Simulation summary

TiOCl in Pmmn; r2SCAN+D3, Reuss's bound, as under hydrostatic pressure; bulk modulus B0: 30 GPa; vs expt.: bulk modulus 31 GPa (orthorhombic layered oxyhalide, ambient-pressure phase, 300 K, synchrotron x-ray powder diffraction)
B2 IrZr; vdW-DF-cx; μ_spin(Ir): 0.00 μ_B
BiTlS2 in R-3m; HSE06+D3; E_form: -0.46 eV per atom
Tl-2212 (Cu2CaBa2Tl2O8); r2SCAN+D4; length of lattice vector a: 3.835 Å; unit-cell edge length c: 29.871 Å; vs expt.: a = 3.85 Å
CoZr2 in I4/mcm; BEEF-vdW; volume per atom: 18.5 Å³ per atom; vs expt.: volume 18.62 Å³/atom (diffraction)
FeCuSe2 in P-42m; rVV10; μ_spin(Fe): 2.69 μ_B
Bi2Fe4O9 in Pbam; r2SCANh; volume per atom: 13.5 Å³ per atom; vs expt.: volume 13.43 Å³/atom (diffraction)
HgSO4 in Pmn21; rev-vdW-DF2; calculated electronic band gap: 1.39 eV; vs expt.: band gap 4.13 eV (298 K, UV-Vis-NIR transmittance)
chalcopyrite AgGaS2 in I-42d; HSE06 hybrid DFT; E_form: -0.63 eV per atom; vs expt.: formation enthalpy -302.8 kJ/mol (298 K, EMF)
spinel Cr2CdO4 in Fd-3m; r2SCAN+rVV10; volume per atom: 11.3 Å³ per atom; vs expt.: volume 11.34 Å³/atom (diffraction)
CdI2-type MgI2; vdW-DF2; calculated minimum vertical gap between the valence and conduction bands: 3.14 eV
Cr2Ca3Si3O12 garnet; r2SCAN meta-GGA; elastic constant C33: 311 GPa; elastic constant C44: 86.1 GPa; elastic constant C66: 86.1 GPa; vs expt.: C44 84 GPa (uvarovite, garnet, single crystal, 298 K)